Calculations on RbBi2 (Fd-3m) with B3LYP yield a ΔE$_{f}$ of -0.3 eV atom⁻¹. Calculations on ZnBr$_{2}$ (zinc(II) bromide) (I4$_{1}$/acd) with vdW-DF2 yield a ΔE$_{f}$ of -0.9 eV atom⁻¹. In experiments on it, the formation enthalpy is -328.7 kJ/mol, or -1.136 eV/atom (298 K). With B3LYP, we obtain for Sc$_{5}$Si$_{3}$ (P6$_{3}$/mcm) a ΔE$_{f}$ of -0.8 eV atom⁻¹. When Sc5Si3 (P63/mcm) is measured, the formation enthalpy is -719.1 kJ/mol (solute-solvent drop calorimetry at 1473 K). With vdW-DF-cx, we obtain for chalcopyrite silver aluminium diselenide a ΔE$_{f}$ of -0.6 eV atom⁻¹. Calculations on CsCuZrS$_{3}$ (Cmcm) with PBE yield a ΔE$_{f}$ of -1.3 eV atom⁻¹. Calculations on A15 trimolybdenum silicide (Pm$\bar{3}$n) with PBE0 yield a ΔE$_{f}$ of -0.3 eV atom⁻¹. In experiments on it, the formation enthalpy is -125.2 kJ/mol, or -0.3244 eV/atom (single crystal, 298 K). With vdW-DF3-opt2, we obtain for NaInO$_{2}$ (sodium indate) (R$\bar{3}$m) a ΔE$_{f}$ of -1.8 eV atom⁻¹. Calculations on bixbyite In2O3 (Ia-3) with PBE0 yield a ΔE$_{f}$ of -1.7 eV atom⁻¹. Experimentally, it has a formation enthalpy of -221.3 kcal/mol (298 K). With r²SCAN+D3, we obtain for CsInTe$_{2}$ (C2/c) a ΔE$_{f}$ of -0.9 eV atom⁻¹. With RPBE, we obtain for scheelite lithium yttrium tetrafluoride a ΔE$_{f}$ of -3.6 eV atom⁻¹. With HSE06, we obtain for rock-salt lanthanum monoselenide a ΔE$_{f}$ of -2.2 eV atom⁻¹. In experiments on it, the formation enthalpy is -398.5 kJ/mol, or -2.065 eV/atom (298.15 K, derived from measured atomisation enthalpy, Knudsen effusion mass spectrometry). Calculations on SiI$_{4}$ (silicon(IV) iodide) (Pa$\bar{3}$) with PBE+D3 yield a ΔE$_{f}$ of -0.3 eV atom⁻¹. In experiments on it, the formation enthalpy is -189.5 kJ/mol (298 K). Calculations on BaLa$_{2}$In$_{2}$S$_{7}$ (Pbam) with LDA yield a ΔE$_{f}$ of -1.6 eV atom⁻¹. With BEEF-vdW, we obtain for beta-NbPt$_{3}$ a ΔE$_{f}$ of -0.6 eV atom⁻¹. With B3LYP, we obtain for demicheleite-(I) (bismuth thioiodide) (remark: it relaxed far from the starting structure) a ΔE$_{f}$ of -0.4 eV atom⁻¹. Experimentally, it has a formation enthalpy of -121.7 kJ/mol (powder, 298 K, EMF of concentration cells). With PET-OMat (a learned potential that was trained on PBE), at its own relaxed structure and not DFT's, we obtain for L12 Mn$_{3}$Ir (Pm$\bar{3}$m) a ΔE$_{f}$ of -0.1 eV atom⁻¹. Calculations on Tl$_{2}$Te (thallous telluride) (C2/c) with HSE06+D3 yield a ΔE$_{f}$ of -0.3 eV atom⁻¹. As measured, it has a formation enthalpy of -19.2 kcal/mol (298 K). With revTPSS, we obtain for wurtzite cuprous hydride a ΔE$_{f}$ of 0.2 eV atom⁻¹. When it is measured, the formation enthalpy is 21 kJ/mol (298 K, polymeric solid). With rVV10, we obtain for zinc-blende carborundum a ΔE$_{f}$ of -0.2 eV atom⁻¹. Experiment gives SiC (F-43m) a formation enthalpy of -66.9 kJ/mol (cubic, 298 K). Calculations on CuCd(SeO$_{3}$)$_{2}$ (P2$_{1}$/c) with r²SCAN+D3 yield a ΔE$_{f}$ of -1.0 eV atom⁻¹. With PBEsol, we obtain for wurtzite cadmium monosulfide a ΔE$_{f}$ of -0.6 eV atom⁻¹. Experimentally, it has a formation enthalpy of -161.9 kJ/mol (single crystal, 298 K). With HSE06, we obtain for cubic GaMo$_{4}$S$_{8}$ a ΔE$_{f}$ of -0.9 eV atom⁻¹. With RPA, we obtain for LaAu (Pnma) (at the r2SCAN geometry) a ΔE$_{f}$ of -0.8 eV atom⁻¹. Calculations on BiTeI (bismuth tellurium iodide) (P3m1) with r²SCAN+rVV10, corrected for spin-orbit coupling yield a ΔE$_{f}$ of -0.3 eV atom⁻¹. Experimentally, it has a formation enthalpy of -82.58 kJ/mol (298 K, EMF data of Aliev and Babanly 2008). With r²SCAN, corrected for spin-orbit coupling, we obtain for PbB$_{4}$O$_{7}$ (lead tetraborate) (Pmn2$_{1}$) a ΔE$_{f}$ of -2.4 eV atom⁻¹. When PbB4O7 (Pmn21) is measured, the formation enthalpy is -2858 kJ/mol (298 K). Calculations on Mg7Si4O14(OH)2 (C2) with r²SCAN+D4 yield a ΔE$_{f}$ of -2.9 eV atom⁻¹. Calculations on rhombohedral dibismuth tritelluride with r²SCANh yield a ΔE$_{f}$ of -0.3 eV atom⁻¹. As measured, Bi2Te3 (R-3m) has a formation enthalpy of -78.2 kJ/mol. With MS2, we obtain for cubic barium metastannate (Pm$\bar{3}$m) a ΔE$_{f}$ of -2.3 eV atom⁻¹. Calculations on L12 TaRh$_{3}$ (at the r2SCAN geometry) with RPA yield a ΔE$_{f}$ of -0.6 eV atom⁻¹. Calculations on Mg$_{3}$Al$_{2}$Si$_{3}$O$_{12}$ (Ia$\bar{3}$d) with PBE+D3 yield a ΔE$_{f}$ of -2.9 eV atom⁻¹. In experiments on it, the formation enthalpy is -6286.5 kJ/mol, or -3.2578 eV/atom (pyrope, 298 K). Calculations on CeWO$_{4}$Cl (Pc) with B3LYP yield a ΔE$_{f}$ of -2.9 eV atom⁻¹. With PBEsol, we obtain for KBiSe$_{2}$ (R$\bar{3}$m) a ΔE$_{f}$ of -0.8 eV atom⁻¹.